crystal  symmetry  system  method  remark  calculated electronic band gap [eV]  experiment
monoclinic Cu2InGaO4  C2/m  -  r²SCAN  -  0.83  -
triclinic CuGeF6  P-1  -  HISS  -  5.93  -
MgHgS2  Pmn21  -  r²SCAN  -  2.12  -
orthorhombic InGa3NP2As  Pmm2  +3% biaxial strain in (001), no Poisson relaxation  evGW0@r²SCAN  -  0.53  -
monoclinic Cd2Sn2P3Sb  C2  +3% biaxial strain parallel to (010)  r²SCAN  -  0.23  -
orthorhombic Ca2RhNiZn  Imm2  -  HSE06  -  0.00  -
cubic MgCd3S4  P-43m  -2.4% biaxial strain parallel to (001)  HSE06  -  2.63  -
cubic Na2Rh  Fm-3m  under 4 GPa  HSE06  -  0.00  -
orthorhombic Zr4C3O  Cmmm  -  HSE06  -  0.00  -
monoclinic Y4Hf3ZrBi4  C2/m  -  optB88-vdW  -  0.00  -
cubic MgHf3N4  Pm-3m  +3.6% shear, axes [001] and [110]  r²SCAN  -  0.00  -
tetragonal Mg3Zn2Se5  I-4m2  under uniaxial strain of +1% in the [110] direction  HSE06  -  2.97  -
BiSeBr  P21/m  -  DD-PBE0  -  1.86  BiSeBr (Pnma): optical gap 1.54 eV (light polarised E perpendicular to c)
cubic MgGd3O  Pm-3m  -  HSE06  not the ground state  0.00  -
SnPt3Se8  C2/m  -  HSE06+D3(BJ)  -  0.41  -
Fr2CuAgO4  Amm2  -  mTASK  -  1.75  -
rhombohedral Al3Ga2N4As  R3m  -  HSE12s  -  0.00  -
trigonal InB2N3  P3m1  -  HSE06  -  1.07  -
trigonal Ga3NPSb  P3m1  -  HSE06  -  0.00  -
K2ThCu2S4  C2/m  -  HISS  -  2.39  optical gap 2.17 eV (at an unstated temperature, by optical spectroscopy)
rhombohedral VRuCoSi3  R3m  -2% biaxial strain parallel to (0001)  PBEsol  -  0.00  -
bcc SF6  Im-3m  -  r²SCAN+D3(BJ)  -  7.37  -
tetragonal BaGaAlS4  P4/nbm  -  HSE06  -  3.83  -
wurtzite cadmium selenide  -  +2% biaxial strain parallel to (10-10)  PBEsol  -  0.39  unstrained CdSe (α, P63mc): band gap 1.74 eV (298 K)
Ti3WN2  Imm2  -  HSE06  -  0.00  -
Ba2FeO2F2  I4/mmm  -  r²SCAN+rVV10  -  0.00  -
tetragonal FeCoNi2  P4/mmm  -  HISS  doubtful: it relaxed to a cell whose proportions differ from the given one's by over 8%  0.00  -
Bi3SbSeTe5  Cm  -  evGW0@r²SCAN  -  0.54  -
rhombohedral aluminium carbide  R-3m  under uniaxial strain of -1.2% in the [11-20] direction  PBEsol  -  1.13  unstrained Al4C3 (R-3m): band gap 3.0 eV (approximate value)
rhombohedral SrNiAuCd  R3m  -  PBEsol  -  0.00  -
rhombohedral IrAlF6  R-3  -  HISS  -  5.80  -
AgC2N3  Pnma  -1% uniaxial strain along [001]  HSE06  -  4.92  -